{"compound": "TlSe-type InTe2Tl", "system": "temperature: 300", "expt.": "thermal conductivity 0.5 W/(m K) (295 K)", "method": "Boltzmann equation in r²SCAN+rVV10", "mean lattice thermal conductivity in r2SCAN with dispersion forces at 300 K [W/(m K)]": 0.54, "lattice thermal conductivity in its worst direction at 300 K by the Boltzmann equation in r2SCAN [W/(m K)]": 0.31, "ratio of the best direction's lattice thermal conductivity to the worst's at 300 K by the Boltzmann equation in r2SCAN": 3.27, "mean width of the phonons, as a share of their frequency, at 300 K by the Boltzmann equation in r2SCAN [%]": 5.95, "share of the lattice thermal conductivity that is tunnelling between modes at 300 K by the Boltzmann equation in r2SCAN [%]": 11.39}
{"compound": "IrSSi", "space_group": "P21/c, monoclinic", "system": "temperature: 300", "method": "Boltzmann equation in r²SCAN+rVV10", "mean lattice thermal conductivity in r2SCAN with dispersion forces at 300 K [W/(m K)]": 33.6, "lattice thermal conductivity in its worst direction at 300 K by the Boltzmann equation in r2SCAN [W/(m K)]": 29.75, "ratio of the best direction's lattice thermal conductivity to the worst's at 300 K by the Boltzmann equation in r2SCAN": 1.24, "mean width of the phonons, as a share of their frequency, at 300 K by the Boltzmann equation in r2SCAN [%]": 0.40, "share of the lattice thermal conductivity that is tunnelling between modes at 300 K by the Boltzmann equation in r2SCAN [%]": 0.00}